First-principles data

Crystal	Space group	System	Theory	Remark	Result	lab value
Cu₅Si	No. 189	-	r2SCAN	-	lattice parameter along the a axis 4.404 angstrom; unit-cell parameter c 4.113 angstrom; ρ_calc 8.312 g cm⁻³; ⟨d_NN⟩ 2.510 angstrom; shortest interatomic distance 2.492 angstrom	Cu5Si (cubic, P4332): density = 7.9 g/cm³
Zn₃Sr₂BaO₆	No. 5	-	MACE-MPA-0 (machine-learned potential)	-	average volume per atom 16.4 Å³/atom	-
Al₉MoNbTa	No. 42	-	r2SCAN+SOC	-	electronic density of states near the Fermi level (within about 0.4 eV) 0.294 states/eV per atom	-
C54 TiSi₂	No. 70	-	r2SCAN	-	E_form -0.52 eV per atom	formation enthalpy = -160 kJ/mol, or -0.554 eV/atom (mass spectrometry)
ZnAuNi₂	No. 119	-	r2SCAN	-	electronic density of states near the Fermi level (within about 0.2 eV) 1.040 states/eV per atom; mean Fermi velocity ⟨v_F⟩ 2.436 10⁵ m/s	-
Pd₄Sr₂GeAs₃	No. 115	neutral palladium monovacancy (V_Pd) (site 1 of 3), 30-atom host supercell	LDA	-	electronic density of states near the Fermi level (within about 0.4 eV) 0.537 states/eV per atom	-
In₅As₃Sb₂	No. 12	-	MACE-MPA-0 (machine-learned potential)	-	E_form -0.02 eV per atom	-
Os₂NpSi₂	No. 139	platinum-on-osmium substitution (Pt_Os), 1 of 10 replaced	PBEsol	-	lattice parameter along the a axis 4.102 angstrom; unit-cell parameter c 9.675 angstrom; ⟨d⟩ from the doped site to its 4 NNs 2.424 angstrom; relative change in mean atomic volume 0.237 %	-
alpha′-InAg₃	-	-	r2SCAN+D3(BJ)	doubtful	electronic density of states near the Fermi level (within about 0.4 eV) 0.301 states/eV per atom	-
AuRu₂Y₃	No. 123	(110) facet, 7.2 Å slab	r2SCAN	-	specific surface energy 1.54 J m⁻²	-
TaCsI₆	No. 15	neutral iodine monovacancy (V_I) (site 1 of 3), 32-atom host supercell	r2SCAN+D3(BJ)	-	total spin moment per cell 0.997 μ_B; maximum site-projected spin moment 0.658 μ_B	-
Ti3WRu4	R-3m	-	HSE06	-	computed bandgap energy 0.00 eV	-
ZnCd₃Se₂Te₂	No. 25	gallium-on-cadmium substitution (Ga_Cd) (site 1 of 3), 1 of 12 replaced	r2SCAN	-	substitution energy 1.16 eV	-
VCa₆S₇O	No. 107	-	r2SCAN	-	maximum site-projected spin moment 1.027 μ_B	-
Li2HgBr4	P-42m	neutral Br vacancy, 28-atom cell	LAK	-	total spin moment per cell 1 μ_B; maximum site-projected spin moment 0.326 μ_B	-
Ni₂TiTe₃	No. 11	neutral tellurium monovacancy (V_Te) (next to 3 Ni and 1 Ti), 24-atom host supercell	LDA	-	electronic density of states near the Fermi level (within about 0.4 eV) 0.799 states/eV per atom	-
AlAg₇	No. 225	gallium-on-aluminum substitution (Ga_Al), 1 of 4 replaced	HSE06	doubtful	electronic density of states near the Fermi level (within about 0.4 eV) 0.203 states/eV per atom	-
Ta₂Zr	No. 194	(10-10) facet, 14.4 Å slab	HSE06	doubtful: it includes the strain energy of another functional's geometry	specific surface energy 2.04 J m⁻²	-
AuF₂	No. 64	-	PBEsol+D3	-	electronic density of states near the Fermi level (within about 0.2 eV) 0.477 states/eV per atom	-
NbTaC₂	No. 166	neutral carbon monovacancy (V_C) (next to 6 Nb), 32-atom host supercell	PBEsol	-	electronic density of states near the Fermi level (within about 0.4 eV) 0.348 states/eV per atom	-
AlSc₂B₃N₆	No. 157	-	PBEsol	-	ρ_calc 3.442 g cm⁻³; ⟨d_NN⟩ 1.670 angstrom; lattice parameter along the a axis 5.181 angstrom; unit-cell parameter c 4.843 angstrom; mean bond length at the Al site for 4-fold coordination 1.831 angstrom; mean bond length at the Sc site for 4-fold coordination 2.004 angstrom	-
CuSrAs	No. 187	-	r2SCAN	-	B_0 64 GPa	-
NbPd8	I4/mmm	(100) surface, 16.5 Å film	rev-vdW-DF2	-	computed bandgap energy 0.00 eV	-
Sr3LaTa2Fe2O12	P1	F substituting for O (site 3 of 12), 8.33% F	r2SCAN	-	lattice parameter along the a axis 5.752 angstrom; cell parameter along the b axis 5.719 angstrom; unit-cell parameter c 7.896 angstrom; ⟨d⟩ from the doped site to its 2 NNs 2.223 angstrom; relative change in mean atomic volume 2.476 %	-